Computed values

As measured, SrO2 (I4/mmm) has a volume of 13.76 Å³/atom (diffraction). Calculations on SrO2 (space group C2/c, No. 15) with BEEF-vdW yield a volume of 15.9 Å³ per atom. With SevenNet-0 (machine-learned potential), we obtain for LaPdGa2Ge (space group Imm2, No. 44) a volume of 20.1 Å³ per atom. With PET-OMat-S (machine-learned potential), we obtain for Hf2Ti2In (space group Pmmn, No. 59) (superlattice, 2/2 stacking) a volume of 20.2 Å³ per atom. Calculations on Pt3PdCoNiSi3Ge3 (space group Pm, No. 6) (superlattice, 1/1 stacking) with HSE06 yield a volume of 14.0 Å³ per atom. With r2SCAN, we obtain for VCr2 (space group Fd-3m, No. 227) a volume of 12.3 Å³ per atom. Calculations on Cs2BiSbTe4 (space group Pm, No. 6) (superlattice, 1/1 stacking) with r2SCAN yield a volume of 40.7 Å³ per atom. When CrB2 (P6/mmm) is measured, the volume is 7.82 Å³/atom (diffraction). With r2SCAN, we obtain for AlB2-type CrB2 (remark: doubtful) a volume of 7.8 Å³ per atom. Experimentally, ZrC (Fm-3m) has a volume of 12.98 Å³/atom (298 K, diffraction). With HSE03, we obtain for rock-salt ZrC a volume of 12.9 Å³ per atom. With PBEsol, we obtain for CrRu2Ga2 (space group I4/mmm, No. 139) a volume of 13.4 Å³ per atom. With OFR2, we obtain for MgHfNbC (space group P2/c, No. 13) (superlattice, 2/2 stacking) a volume of 16.6 Å³ per atom. Experiment gives Ag2O3 (Fdd2) a volume of 12.36 Å³/atom (diffraction). With r2SCAN, we obtain for Ag2O3 (space group Fdd2, No. 43) a volume of 12.5 Å³ per atom. With PBEsol, we obtain for MoPtPd (space group Imm2) a volume of 14.7 Å³ per atom. Calculations on Zr2SiGe (space group Pmc21, No. 26) (superlattice, 1/1 stacking) with r2SCAN yield a volume of 18.2 Å³ per atom. With MACE-MPA-0 (machine-learned potential), we obtain for Na2TiAlTe4 (space group P-3m1, No. 164) (superlattice, 1/1 stacking) a volume of 27.3 Å³ per atom. With r2SCAN, we obtain for FrZnAs (space group P-6m2, No. 187) a volume of 31.7 Å³ per atom. Calculations on Co3Pt (space group I4/mmm, No. 139) with PBEsol yield a volume of 11.7 Å³ per atom.